rhombohedral In6GaAs7 in R3m
functional: PET-MAD-S 1.6 (machine-learned potential)
volume: 27.6 Å³/atom

monoclinic Li2MgSnTe4 in P2/m
functional: PET-OMat-S (machine-learned potential)
volume: 26.9 Å³/atom

cubic Sr2WAlO6 in Fm-3m
functional: HSE06
volume: 11.5 Å³/atom

rhombohedral Pb4CdS4Se in R3m
functional: LDA
volume: 24.3 Å³/atom

MoV in Pm-3m
functional: MS2
volume: 14.3 Å³/atom

orthorhombic HfCuGaAl in Pmmm
functional: r2SCAN
volume: 15.7 Å³/atom

cubic PtAgZn2 in Fm-3m
functional: N12
volume: 14.7 Å³/atom

cubic Fe3Rh in Pm-3m
functional: HSE12
remark: not the ground state
volume: 13.4 Å³/atom

bcc Na, -2.25% biaxial strain in the (111) plane
functional: MACE-MPA-0 (machine-learned potential)
volume: 35.4 Å³/atom
measured: unstrained Na (Im-3m): volume 39.49 Å³/atom (293 K, diffraction)

tetragonal Al5AsSb4 in I-4, at 1 GPa
functional: PBEsol
volume: 27.5 Å³/atom

TaV2C2 in Immm
functional: HSE06
volume: 11.2 Å³/atom

HgP2 in P63/mmc
functional: HISS+SOC
remark: doubtful: it relaxed to a cell whose proportions differ from the given one's by over 8%
volume: 23.4 Å³/atom

tetragonal CaWO4 in I41/a, +1% uniaxial strain along [001]
functional: MACE-MPA-0 (machine-learned potential)
volume: 13.8 Å³/atom
measured: unstrained CaWO4 (I41/a): volume 13.03 Å³/atom (diffraction)

orthorhombic MgSbAs in I212121
functional: r2SCAN
volume: 27.3 Å³/atom

Rb3MoO3F3 in R3
functional: HISS
volume: 19.1 Å³/atom

orthorhombic YB2 in Cmcm
functional: r2SCAN+SOC
volume: 14.0 Å³/atom
measured: YB2 (P6/mmm): volume 12.12 Å³/atom (diffraction)